Computed values

Compound; Symmetry; lab value; Functional; Remark; Volume [Å³ per atom]
black orthorhombic CsPbI3; -; volume 44.51 Å³/atom (295 K, diffraction); rVV10; it relaxed far from the starting structure; 47.2
bismuthinite (Bi2S3); Pnma; volume 25.11 Å³/atom (diffraction); BLYP; it relaxed far from the starting structure; 32.8
Mn15Si26; I-42d; volume 12.18 Å³/atom (diffraction); PBE+D3; -; 11.6
CdCl2-type NiI2; R-3m; -; r²SCAN+D4; -; 29.8
gamma TiAl; -; -; revTPSS; -; 15.9
Nb2CAs MAX phase; -; -; vdW-DF-cx; -; 14.1
zircon-type YbVO4; -; volume 12.87 Å³/atom (diffraction); PBE0; -; 12.9
orthorhombic NdFeO3; -; volume 11.82 Å³/atom (293 K, diffraction); revPBE+D3; -; 12.0
CsCl-type NiAl; -; volume 11.96 Å³/atom (diffraction); AM05; -; 11.7
CeCoIn5; P4/mmm; volume 22.80 Å³/atom (diffraction); LDA; -; 21.3
A15 Nb3Au; -; volume 17.73 Å³/atom (diffraction); revTPSS; -; 17.5
SmBiW2O9; Pnma; volume 14.09 Å³/atom (293 K, diffraction); BLYP; -; 15.2
AgAlTe2; I-42d; volume 29.31 Å³/atom (diffraction); rev-vdW-DF2; -; 30.8
spinel ZnFe2O4; Fd-3m; volume 10.74 Å³/atom (diffraction); vdW-DF2; -; 11.5
FeCr2O4; Fd-3m; volume 10.50 Å³/atom (diffraction); optB86b-vdW; -; 10.3
Ag2Mo2O7; P-1; volume 13.36 Å³/atom (diffraction); LDA; -; 12.3
NaB3O5; P21/c; volume 11.12 Å³/atom (diffraction); LDA; -; 10.6
DyCuGe; P63mc; -; r²SCANh; -; 18.7
bcc Cr; -; volume 11.99 Å³/atom (diffraction); r2SCAN; -; 13.0
titanite-type CaSi2O5; -; volume 10.00 Å³/atom (diffraction); SCAN; -; 10.0
FeSO4; Pnma; volume 11.81 Å³/atom (293 K, diffraction); PBE+U; -; 12.5
La2O2Te; I4/mmm; volume 22.13 Å³/atom (diffraction); PBEsol; -; 21.6
rock-salt LaN; -; volume 18.30 Å³/atom (diffraction); vdW-DF3-opt2; -; 18.4
Ni2ZrAl; Fm-3m; -; r²SCAN+D3; -; 13.9